First-principles data

When ordered Ga0.5Al0.5P0.75Sb0.25 (R3m) (+4.5% [0001]/[1-100] shear strain) is calculated with GW (G0W0@HSE06), the calculated band gap is 1.20 eV.

When AgAlSe2 (I-42d) is measured, the band gap is 2.55 eV. We ran HSE06 on chalcopyrite AgAlSe2 (I-42d) and found that its calculated band gap is 2.32 eV.

In the lab, LaVO4 (monoclinic monazite, P21/c) shows a band gap of 3.5 eV (powder). We ran HSE06 on tetragonal LaVO4 (I41/amd) and found that its calculated band gap is 4.68 eV.

We ran TASK on ordered In0.25Al0.75P0.5As0.5 (Cmm2) (lattice parameters set to InAl3P2Sb2 values) and found that its calculated band gap is 2.12 eV.

Experiment gives Ga0.25Al0.75N (alloy, wurtzite, P63mc) a band gap of 5.25 eV (film, 300 K, deep-UV photoluminescence). We ran DSH on ordered Ga0.25Al0.75N (P3m1) (+1.5% uniaxial strain parallel to [0001]) and found that its calculated band gap is 5.21 eV.

When WMo2STe3Se2 (Cm) is calculated with RS-DDH, the calculated band gap is 1.35 eV.

When KSnH (Ama2) (ε_biax = -3% in the (001) plane) is calculated with r²SCAN, the calculated band gap is 0.50 eV.

When SrMgZn2F8 (Cmmm) is calculated with r²SCAN, the calculated band gap is 5.53 eV.

We ran HISS on Mg2OS (I-42d) and found that its calculated band gap is 4.39 eV.

When BeAuVO4 (I-4) (lattice parameters set to BeAgVO4 values) is calculated with HISS+SOC, the calculated band gap is 2.64 eV.

When MgAg2SiSe4 (I-42m) (-3% uniaxial strain parallel to [001]) is calculated with r²SCAN, the calculated band gap is 1.28 eV.

When ScPt2Zn3 (P6/mmm) (ε_biax = +1% in the (0001) plane) is calculated with HSE06, the calculated band gap is 0.00 eV.

When Ru2IrSi3 (P4/mmm) is calculated with HSE06, the calculated band gap is 0.00 eV.

When Zr4AuCu (I422) is calculated with HSE06, the calculated band gap is 0.00 eV.

We ran BEEF-vdW on SnFe3Ge2 (P6/mmm) (-1.5% uniaxial strain along [11-20], other dimensions held) and found that its calculated band gap is 0.00 eV.

When Mg6LaZr (P4/mmm) is calculated with HISS, the calculated band gap is 0.00 eV.

We ran B3LYP on MgY2F8 (C2/m) and found that its calculated band gap is 9.70 eV.

In the lab, SnO2 (phase not stated) shows a band gap of 3.5 eV (approximate value, undoped n-type). When SnO2 (P1) is calculated with DSH, the calculated band gap is 6.69 eV.

Experimentally, CaMoO4 (I41/a) has a band gap of 4.5 eV (tetragonal scheelite, single crystal, optical absorption). When scheelite-type CaMoO4 (I41/a) is calculated with LDA, the calculated band gap is 3.33 eV.

We ran HSE06 on Ni2RhAl (P4/mmm) (remark: doubtful: it relaxed to a cell whose proportions differ from the given one's by over 8%) and found that its calculated band gap is 0.00 eV.

We ran MS-PBEl on PtZn2Cu (Cmmm) and found that its calculated band gap is 0.00 eV.

We ran AM05 on In4AlAs2P3 (Imm2) and found that its calculated band gap is 0.50 eV.

We ran BEEF-vdW on BaNiPF (P4/nmm) (ε_biax = +0.8% in the (001) plane) and found that its calculated band gap is 0.00 eV.

We ran MVS on Si5C (P-6m2) (-1% uniaxial strain along [1-100]) and found that its calculated band gap is 0.00 eV.

When GeSi2 (I41/amd) (under an applied pressure of 1.5 GPa) is calculated with TPSSh, the calculated band gap is 1.00 eV.

Experimentally, unstrained MgSe (zinc blende, F-43m) has a band gap of 4.05 eV (300 K). We ran PBEsol+D3 on B3 MgSe (+2.25% biaxial (111) strain at constant perpendicular cell length) and found that its calculated band gap is 2.42 eV.

We ran LDA on AlSbO4 (I-4) and found that its calculated band gap is 3.13 eV.

When CGe6Si (P3m1) is calculated with GFN1-xTB (tight binding), the calculated band gap is 0.00 eV.

We ran SCAN0 on Mg3HgO4 (Cmmm) and found that its calculated band gap is 3.11 eV.

When RbSrBi (P4/nmm) is calculated with HSE06, the calculated band gap is 1.19 eV.

We ran TASK on Ba3InN3 (P63/m) and found that its calculated band gap is 1.56 eV.

When Ca3AlN3 (P4/mmm) is calculated with LDA, the calculated band gap is 0.00 eV.